DFT results

We ran r²SCAN+rVV10 on C$_8$H$_{13}$NO$_5$S (Cmc2$_1$, orthorhombic) and found that its shear modulus is 5.5 GPa, its Young's modulus is 14.4 GPa, its Poisson ratio is 0.32, its density is 1.57 g/cm³, its hydrostatic bulk modulus is 13.4 GPa and its universal anisotropy index is 9.4.
In the lab, Cu2O (Pn-3m) shows a shear modulus of 10.35 GPa (Cu2O type, Hill average from single-crystal elastic constants, ultrasonic pulse), a Young's modulus of 30.12 GPa (cuprite), a Poisson's ratio of 0.454 (single crystal, ultrasonic), a density of 6 g/cm³ (cubic, 298 K) and a bulk modulus of 105 GPa. When Cu$_2$O (Pn-3m, cubic) is calculated with r2SCAN meta-GGA, the shear modulus is 7.4 GPa, the Young's modulus is 21.8 GPa, the Poisson ratio is 0.47, the density is 6.21 g/cm³, the hydrostatic bulk modulus is 127 GPa and the universal anisotropy index is 0.12.